Cs2CdIBr3 (space group Cc, no. 9) was studied in r2SCAN meta-GGA, where its cell volume per atom equals 45.3 A^3/atom.
Measurements on SrI2 (Pbca) find a volume of 41.18 Å³/atom (diffraction). strontium diiodide (SrI2) (space group R-3, no. 148) was studied in r2SCAN+rVV10, where its cell volume per atom equals 70.1 A^3/atom.